Computed values

compound; symmetry; system; method; remark; result; measured
Bi₁₂GeO₂₀; #197; geometry optimized with r2SCAN; DD-RSH-CAM with spin-orbit coupling; -; theoretical least direct gap 4.23 eV; -
CdCl2-type NiCl2; R-3m; -; RPBE; "it relaxed far from the starting structure; of the electrons alone, at long wavelengths"; "refractive index 1.94; birefringence 0.609"; -
calcite-type VBO₃; -; -; LDA; -; net magnetic moment 0.4 μB/atom; saturation moment per atom 0.362 μB (single crystal, static magnetisation)
bcc Fe; Im-3m; -; BEEF-vdW; -; net magnetic moment 2.3 μB/atom; saturation moment per atom 2.22 μB (magnetization)
V4O7; P-1; -; B3LYP; -; spin moment of V 1.48 μB; -
Na2In2GeS6; Cc; on the r2SCAN+rVV10 structure; G₀W₀@r²SCAN; -; theoretical band gap 4.1 eV; band gap 3.17 eV (powder, 298 K, UV-vis diffuse reflectance)
Cs2HfF6; P-3m1; -; vdW-DF-cx; -; "lattice constant a 6.377 Å; lattice constant c 5.033 Å"; a = 6.39, c = 5 Å (hexagonal, powder, X-ray diffraction card)
Cs2AgVS4; Fddd; -; r²SCANh; -; "lattice constant a 5.864 Å; lattice constant b 14.134 Å; lattice constant c 24.444 Å"; a = 5.846, b = 13.943, c = 24.241 Å (on the paper's own axes)
hexagonal P₄O₁₀; #161; -; MACE-MPA-0 (a learned potential that was trained on PBE), at its own relaxed structure and not DFT's; -; volume 18 Å³/atom; volume 14.48 Å³/atom (diffraction)
Rb₂TeI₆; #225; -; rev-vdW-DF2; -; lattice constant a 11.587 Å; -
Sr(NO₃)₂; #205; -; r2SCAN; -; lattice constant a 7.768 Å; a = 7.83 Å (G2_1 type, cubic)
seligmannite (PbCuAsS₃); -; -; PBE+D3; of the electrons alone, at long wavelengths; "refractive index 3.22; birefringence 0.121"; -
rock-salt YbAs; -; -; r²SCAN+rVV10; -; formation energy -1.4 eV/atom; formation enthalpy -61.8 kcal/mol (NaCl structure)
B2 RuAl; Pm-3m; -; PBE0; -; formation energy -0.8 eV/atom; formation enthalpy -124.1 kJ/mol (powder, direct synthesis calorimetry)
KTaO3; Pm-3m; -; revPBE+D3; -; "longitudinal speed of sound 7.21 km/s; transverse speed of sound 4.27 km/s; Debye temperature 596 K"; Debye temperature 311 K (single crystal)
AlB2-type NbB2; P6/mmm; -; r²SCAN-L; -; volume 9 Å³/atom; -
rock-salt ThC; #225; -; r2SCAN; -; lattice constant a 5.364 Å; a = 5.338 Å (NaCl type)
Mn₂SiO₄ olivine; -; -; rVV10, Reuss's bound, as under hydrostatic pressure; -; bulk modulus 68 GPa; bulk modulus 128.9 GPa (300 K, adiabatic, isotropic average)
Na3AlF6; P21/c; -; HSE06; -; theoretical band gap 9.1 eV; -
hexagonal Ti₅Si₃; -; -; OFR2; -; "elastic constant C33 287 GPa; elastic constant C44 98.7 GPa; elastic constant C66 90.5 GPa"; C33 268 GPa (hexagonal Ti5Si3, 298 K), C44 93 GPa (hexagonal Ti5Si3, 298 K), C66 89.3 GPa (single crystal, rectangular parallelepiped resonance)
chalcopyrite AgGaSe₂; -; -; OFR2; -; "lattice constant a 5.932 Å; lattice constant c 11.044 Å"; a = 5.985, c = 10.9 Å (chalcopyrite, 298 K)
Rh; Fm-3m; -; RPBE; -; bulk modulus 240 GPa; bulk modulus 270 GPa (fcc, 293 K, adiabatic)
demicheleite-(I) (BiSI); -; -; r2SCAN; -; "lattice constant a 8.787 Å; lattice constant b 4.198 Å; lattice constant c 10.654 Å"; a = 8.46, b = 4.14, c = 10.15 Å (diffraction, on the paper's own axes)
CdI2-type MgI₂; #164; -; rVV10; -; formation energy -1.1 eV/atom; formation enthalpy -86 kcal/mol (298 K)